Simulation summary

compound  symmetry  system  method  cell volume per atom [Å3/atom]  measured
NbW  Pm-3m  -  PBE  17.0  -
chalcopyrite ZnGeAs2  I-42d  +3% biaxial strain parallel to (001)  PBEsol  23.1  unstrained ZnGeAs2 (I-42d): volume = 22.40 Å³/atom (diffraction)
SbAsNb2O8  P1  -  r²SCAN  13.5  -
FePt2Ni  P4/mmm  -  PBE  13.8  -
LiMn2S4  Fd-3m  -0.75% strain applied along the [110] axis  SevenNet-0 (machine-learned potential)  17.0  -
ordered HgSe0.5S0.5  P-4m2  -2.4% biaxial strain parallel to (100)  SevenNet-l3i5 (machine-learned potential)  28.3  -
ordered Rb0.4K0.6Cl  C2/m  -1.2% biaxial strain parallel to (010)  WC  26.4  -
In2AlSb3  P3m1  -  r²SCAN  33.2  -
ZrTaSi4  F222  +1% strain applied along the [001] axis  PBEsol  15.3  -
ordered Sn0.5Si0.5O2  Cmmm  at a pressure of 8 GPa  PBEsol  9.6  -
ordered ZnSe0.5Te0.5  P3m1  -  LDA  24.6  -
ZrNb2MoN4  Cm  -  r²SCAN  11.0  -